First-principles data

At the r2SCAN level, rhombohedral Fe16ZrHf3Sc4 (R3m) shows a formation energy of -0.22 eV per atom. According to the study of doping limits (r2SCAN+rVV10, against HSE06's band edges), monoclinic In4SbAsP2 (Pc) has an n-type Fermi-level pinning position below the conduction band edge of -0.81 eV and a p-type Fermi level limit above E_v of -0.58 eV. At the r2SCAN level, the (11-1) surface plane of alpha-bismuth oxide shows a surface energy γ of 0.35 J m-2. At the HSE06 level, orthorhombic tantalum pentoxide (Pnma) shows a V/N of 17.8 Å³/atom. As measured, Ta2O5 (Pmmm) has a volume of 12.73 Å³/atom (diffraction). At the r2SCAN+rVV10 level, the (0001) surface plane of hexagonal Th3Na2Ge3 (P6_3/mcm) shows a surface energy γ of 0.96 J m-2. At the r2SCAN+U level, triclinic Mo2CuO7 (P-1) (remark: the magnetic order is undecided) shows a maximum on-site magnetic moment of 0.68 μB, a μ_0M_s of 0.00 T and an E(lowest non-FM order) − E(FM) of 0.0 meV per magnetic atom. At the r2SCAN level, the (10-11) surface plane of trigonal ZrBaTeO6 (P312) shows a surface energy γ of 0.87 J m-2. According to r2SCAN, tetragonal HfScSb (P4/nmm) has an average vacancy-set energy of 1.74 eV. According to an optimally tuned hybrid (PBE-based), TlSbO4 (P2/c) has a tuned short-range exact-exchange mixing parameter of 21.0 % and a Wannier function spread (tuning orbital) of 0.86 Å². According to r2SCAN, the (110) surface of Nb10O23 (C2/m) has a surface energy γ of 0.89 J m-2. At the r2SCAN+rVV10 level, orthorhombic Hf4Ge6SbTe (Amm2) shows an average surface energy of the equilibrium crystal shape of 1.05 J m-2, a dominant facet family's share of the equilibrium crystal shape (ECS) area of 44 %, an equilibrium morphology flatness of 2.07, a particle elongation (Gibbs–Wulff construction) of 1.1, a sphericity of the equilibrium crystal shape of 0.85 and a nanoparticle formation energy (size 5 nm) of -0.408 eV per atom. According to r2SCAN+rVV10, K2TlBiSe3 (P213) has a modulus of elasticity in shear of 10 GPa and a modulus of elasticity of 25 GPa. At the r2SCAN+rVV10 level, cubic TiCu4S4 (P-43m) shows a magnetic moment of 0.00 μ_B/atom. At the RPBE level, orthorhombic Ga5Co2Sr (Immm) shows a N adsorption energy (RPBE) of 0.17 eV. At the r2SCAN level, a neutral V_O center in trigonal Pa2PrO6 (P-3m1) (remark: 4f moments left out) shows a net moment change per monovacancy (ΔM_vac) of 0.23 μB. According to r2SCAN+rVV10, the (21-30) surface plane of hexagonal Zn3Co (P6_3/mmc) has an electron work function of 4.46 eV. According to RPBE, the (0001) surface of Li5Si2 (R-3m) has a ΔE_ads of undissociated NH3 at the RPBE level of -0.55 eV. At the r2SCAN+rVV10 level, rhombohedral W3N4 (R-3m) shows a V/N of 10.8 Å³/atom. In experiments on W3N4 (Pm-3m), the volume is 10.01 Å³/atom (diffraction). At the r2SCAN level, rhombohedral MnCoO2 (R-3m) shows a modulus of elasticity in shear of 66 GPa and a modulus of elasticity of 177 GPa. According to r2SCAN, the (101) surface plane of orthorhombic Nb2B3 (Cmcm) has an electron work function of 4.22 eV. According to G0W0@r2SCAN (with r2SCAN's spin-orbit coupling added), Cs2Te2 (Cmmm) has a calculated lowest direct energy gap at the G0W0 level including spin–orbit interaction of 2.18 eV and a calculated minimum direct gap minus fundamental gap from G0W0 with spin-orbit coupling of 0.16 eV. According to r2SCAN, the (01-14) surface of Y5Cu4Bi3 (P-3m1) has a surface energy γ of 0.80 J m-2. At the r2SCAN level, the (10-1) surface plane of triclinic MoVCuTeO8 (P-1) (on: cation) shows an E_ads(H2O) on a metal or metalloid ion of -0.69 eV, an E_ads(NH3) on a metal or metalloid ion of -1.17 eV and a cation-site adsorption energy of H2O relative to that of NH3 of 0.49 eV. According to r2SCAN, monoclinic barium trititanate (P2_1/m) has a formation energy of -3.36 eV per atom.